{"formula": "Ge1 S2", "sg": "#137", "case": "uniaxial strain ε = +1% along [001]", "xc": "PET-MAD-S 1.6+D3(BJ) (machine-learned potential)", "atomic volume [Å3/atom]": 22.6, "measured": "unstrained Ge1 S2 (I-42d): volume = 22.88 Å³/atom (diffraction)"}
{"formula": "Al5 Co1 Ti2", "sg": "#12", "xc": "TM", "atomic volume [Å3/atom]": 14.8}
{"formula": "WZnAl2", "sg": "I-4m2", "xc": "BEEF-vdW", "atomic volume [Å3/atom]": 14.9}
{"formula": "Sc3Ir2Hg3", "sg": "P-62m", "xc": "HSE", "atomic volume [Å3/atom]": 19.4}
{"formula": "LaYScGaC", "sg": "Pmmm", "case": "+1.6% biaxial strain in the (001) plane", "xc": "r²SCAN", "atomic volume [Å3/atom]": 23.4}
{"formula": "La2 Ni3 Pt1", "sg": "#166", "xc": "r²SCAN", "atomic volume [Å3/atom]": 17.3}
{"formula": "Fe6 Ga1 Ge1", "sg": "#187", "case": "-1% (0001) biaxial strain", "xc": "r²SCAN", "atomic volume [Å3/atom]": 12.0}
{"formula": "Al1 Rh4 Sc2 Zn1", "sg": "#166", "xc": "GGA-PBEsol", "atomic volume [Å3/atom]": 14.5}